First-principles data

KLaSn2O6 (space group P4/mmm) / HSE06@PBE / calculated band-gap energy 2.7 eV
Ga6P4SbAs (space group No. 6) / PBEsol / calculated band-gap energy 0.4 eV
BaSnO3 (space group P63/mmc) / r²SCAN / calculated band-gap energy 2.6 eV; vs expt.: BaSnO3 (cubic perovskite, Pm-3m): band gap = 3.17 eV (single crystal, 5 K, optical absorption)
Ga4AlP4As (space group Imm2) / PBE+D3(BJ) / calculated band-gap energy 1.5 eV
alpha′-Ga2S3 (space group No. 9) / HSE06@PBE / calculated band-gap energy 2.9 eV; vs expt.: band gap = 3.4 eV
MgCd2Zn3O6 (space group No. 156) / HSE06 / calculated band-gap energy 1.6 eV
ordered Hf0.5Zr0.5O2 (space group No. 7), at 7.5 GPa / PBE / calculated band-gap energy 4.0 eV
ordered In0.5Ga0.5N (space group No. 160), -3.6% biaxial strain in the (0001) plane, other dimensions held / HSE06@PBE / calculated band-gap energy 1.2 eV; vs expt.: In0.5Ga0.5N (alloy, wurtzite, P63mc): band gap = 1.75 eV (film, 295 K, optical absorption)
Li2InGaO4 (space group C2/m) / HSEsol / calculated band-gap energy 4.5 eV
rock-salt CaTe (space group No. 225) / mBJ (remark: doubtful) / calculated band-gap energy 0.2 eV; vs expt.: optical gap = 4.1 eV
ordered NbAs0.5P0.5 (space group No. 7), at 12 GPa / r²SCAN / calculated band-gap energy 0.0 eV
ordered CrP0.5As0.5 (space group No. 187) / PBEsol / calculated band-gap energy 0.0 eV